rhombohedral Ca3Nb2O8 (space group R-3m); GW (G0W0@HSE06); theoretical band gap 6.24 eV
B2 MoAl; r²SCAN; density of states within about 0.2 eV of the Fermi level 1.320 states/eV per atom; mean Fermi velocity 4.535 10⁵ m/s
Cs2HSeI (space group P21/m); GGA-PBEsol; shear modulus (Hill average) 3.89 GPa; Young's modulus (Hill average) 10.24 GPa; Poisson's ratio (Hill average) 0.315; longitudinal speed of sound in a polycrystal 1.955 km/s; transverse speed of sound in a polycrystal 1.015 km/s
orthorhombic InGaS3 (space group Cmc21), uniaxially strained by -3% along [100], zero transverse strain; r²SCAN+D3(BJ) (remark: without LO-TO splitting); highest zone-center phonon 401 cm⁻¹
L12 NbRu3, (111)-plane biaxial strain: -2.4%; HSE; volume 13.8 Å³ per atom
monoclinic Ag2H6N2IBr (space group Pm); r²SCAN; mean electronic relative permittivity 3.606; long-wavelength refractive index (mean over directions) 1.899
NiCuTe (space group F-43m); PET-OMat-S (machine-learned potential) (remark: without LO-TO splitting); highest zone-center phonon 207 cm⁻¹
stannite-type copper zinc silicon sulfide; r²SCAN; lowest optical phonon at the zone centre (negative if imaginary) 84.98 cm⁻¹; mean electronic relative permittivity 6.770; long-wavelength refractive index (mean over directions) 2.602
tetragonal Zn2SiTe4 (space group I-42m); r²SCAN; mean electronic relative permittivity 8.063; long-wavelength refractive index (mean over directions) 2.840
hexagonal BaIn2O4 (space group P6322); SevenNet-0 (machine-learned potential); volume 20.1 Å³ per atom; vs lab value: BaIn2O4 (P21/c): volume = 14.68 Å³/atom (diffraction)
ScHfAl (space group P4/nmm); GGA-PBEsol; lowest optical phonon at the zone centre (negative if imaginary) 76.37 cm⁻¹; resistivity from phonons at 300 K (in the basal plane) 52.02 μΩ cm; resistivity from phonons at 300 K (along c) 82.52 μΩ cm; electron-phonon coupling constant λ 0.415; electrons' mean free path at 300 K 3.264 nm
tetragonal HfAlS (space group P4/nmm); PET-OMAD-S (machine-learned potential); shear modulus (Hill average) 36.45 GPa; Young's modulus (Hill average) 99.52 GPa; elastic constant C11 158.5 GPa; elastic constant C12 154.8 GPa; elastic constant C13 62.01 GPa; elastic constant C33 233.7 GPa